Computed values

| Compound | Space group | Case | Theory | Average volume per atom [Å^3/atom] | expt. |
|---|---|---|---|---|---|
| trigonal CaNi2P2O8 | #147 | - | PBE+U | 13.6 | - |
| hexagonal NbMoIr6 | #187 | pressurized to 2.5 GPa | MACE-MPA-0 (machine-learned potential) | 14.7 | - |
| CuAu-I-type GaAs0.5Sb0.5 | - | - | PBE+D4 | 25.9 | - |
| Cu3Al5 | Pmm2 | -0.75% uniaxial strain along [001] | DFT (PBE) | 14.4 | - |
| orthorhombic Ca6As2Cl3Br3 | #47 | (001) plane strained biaxially by -4.5% | DFT (PBEsol) | 25.5 | - |
| GeSiO4 | Fmmm | at 12 GPa | DFT (PBEsol) | 17.7 | - |
| monoclinic ZrSn2N4 | #6 | - | DFT (PBEsol) | 16.3 | - |
| rock-salt HfN | Fm-3m | - | DFT (PBEsol) | 11.4 | volume = 11.53 Å³/atom (diffraction) |
| AlCu | P63/mmc | - | rVV10 | 15.7 | AlCu (C2/m): volume = 14.03 Å³/atom (diffraction) |
| tetragonal ordered Sc0.5In0.5N | #123 | +0.5% [110] uniaxial strain | LAK | 12.4 | - |
| In2BAl2N5 | R3m | - | PET-OMat-S (machine-learned potential) | 11.8 | - |
| 2H-WSe2 | #194 | (0001) plane strained biaxially by -3% | PBE+D3(BJ) | 18.9 | unstrained WSe2 (P63/mmc): volume = 20.15 Å³/atom (diffraction) |
| hcp Au | P63/mmc | - | MACE-MPA-0 (machine-learned potential) | 18.1 | volume = 17.77 Å³/atom (diffraction) |
| TaMoS2Se2 | P3m1 | +3% biaxial strain in the (0001) plane | rev-vdW-DF2 | 21.1 | - |
| orthorhombic CsScHf2O6 | #38 | - | DFT (PBE) | 14.5 | - |
| rhombohedral LaScBi2O6 | #146 | - | DFT-LDA | 15.0 | - |
| monoclinic ordered PtGe0.125Si0.875 | #6 | (010) plane strained biaxially by -1.5% | PET-OMat-S (machine-learned potential) | 15.3 | - |
| tetragonal MgCdCu2O4 | #99 | - | r2SCAN+rVV10 | 12.7 | - |
| L21 MnNi2Sn | - | - | DFT (PBEsol) | 13.2 | volume = 13.91 Å³/atom (diffraction) |
| SrNi2Ge2 | I4/mmm | +3% uniaxial strain along [001] | DFT-LDA | 17.0 | - |
| rhombohedral ordered AlTe0.5Se0.5 | #160 | - | DFT-LDA | 26.7 | - |
| orthorhombic TaW2Mo2 | #42 | - | PET-OMat-S (machine-learned potential) | 16.4 | - |
| TiVSiGe | Pm | +1.6% biaxial strain in the (010) plane | DFT (PBEsol) | 14.3 | - |
| monoclinic Ti2NiAl5 | #3 | pressurized to 16 GPa | EAM (force field) | 14.3 | - |
| tetragonal YCu4Al8 | #139 | - | DFT (PBEsol) | 14.9 | - |
| 6H-ZnS | #186 | initial symmetry P63mc, configuration 1 | r2SCAN meta-GGA | 19.6 | ZnS (4-layer polytype, P63mc): volume = 19.81 Å³/atom (diffraction) |
| delafossite CuInO2 | #166 | - | PET-OMat-S (machine-learned potential) | 14.2 | volume = 13.60 Å³/atom (diffraction) |
| monoclinic ordered Ge0.25Si0.75O2 | #5 | -1.6% [010] uniaxial strain | r2SCAN meta-GGA | 14.2 | - |
| α-YAl3 | - | (0001) plane strained biaxially by -1.2% | PET-OMAD-S (machine-learned potential) | 18.8 | - |
| monoclinic YNbO4 | #4 | pressurized to 3 GPa | SevenNet-0 (machine-learned potential) | 12.2 | YNbO4 (C2/c) at ambient pressure: volume = 12.22 Å³/atom (diffraction) |
| GaGeSiO6 | P2 | - | PBE+D3(BJ) | 16.6 | - |
| tetragonal ordered Mg1.5Cd1.5Sb2 | #111 | pressurized to 1.5 GPa | PBE+D4 | 28.5 | - |